According to MACE-MPA-0 (machine-learned potential), CsAuHgTe2 (cesium gold mercury telluride) (Cmme) has a bulk modulus of 15 GPa.
According to PET-OMat-S (machine-learned potential), CuGe4Se3Te2 (I4mm) has a volume of 23.8 Å³ per atom.
According to OFR2, AlSe2 (aluminum selenide) (P63/mmc) (remark: doubtful) has a density of states within about 0.2 eV of the Fermi level of 0.359 states/eV per atom.
According to SevenNet-l3i5 (machine-learned potential), Al4CO4 (Cmc21) has a volume of 12.7 Å³ per atom. In the lab, it shows a volume of 12.46 Å³/atom (diffraction).
According to optB88-vdW, NbMo3Se3Te5 (P3m1) has a density of states within about 0.4 eV of the Fermi level of 0.300 states/eV per atom.
At the rev-vdW-DF2 level, MoSn3S7Te (P3m1) shows a formation energy of -0.42 eV per atom.
At the rVV10 level, ZrSe2 (P63mc) shows a bulk modulus of 35 GPa.
At the SCAN level, T′-lanthanum copper oxide (+3.6% [100]/[001] shear strain) shows a density of states within about 0.2 eV of the Fermi level of 0.107 states/eV per atom.